DFT results

compound	symmetry	theory	remark	formation energy [eV/atom]	experiment
ordered CaAs0.5P2.5	Cm	LDA	doubtful: it includes the strain energy of another functional's geometry	-0.6	-
SnGeSi10	Cm	PBE	-	0.0	-
α-quartz-type beryllium fluoride	-	PBE+D3	doubtful: it includes the strain energy of another functional's geometry	-3.2	formation enthalpy -1027 kJ/mol (298 K, Kubaschewski thermochemical tables)
Ge2Si	Pmn21	PET-OMAD-S+D3(BJ) (machine-learned potential)	-	0.0	-
Ti3Co3GeSi2	P-62m	r2SCAN	-	-0.7	-
Ti3MoN2	Imm2	LDA	-	-1.4	-
BaFe2S4	I4/m	PET-OMat-S (machine-learned potential)	-	-0.9	-
CaAg	Cmcm	PET-MAD-S 1.6 (machine-learned potential)	-	-0.3	formation enthalpy -0.29 eV per atom (by solution calorimetry)
Sr2CuO4	I4/mmm	PBE+D3(BJ)	doubtful: it includes the strain energy of another functional's geometry	-1.9	-
bismuth oxide bromide (BiOBr)	Pnma	PBEsol	-	-1.2	BiOBr (P4/nmm): formation enthalpy -297 kJ/mol
K2WBr3Cl3	Fmm2	PBEsol	doubtful: it includes the strain energy of another functional's geometry	-1.3	-
HfZrSe4	C2/m	r2SCAN+rVV10	doubtful: it includes the strain energy of another functional's geometry	-1.6	-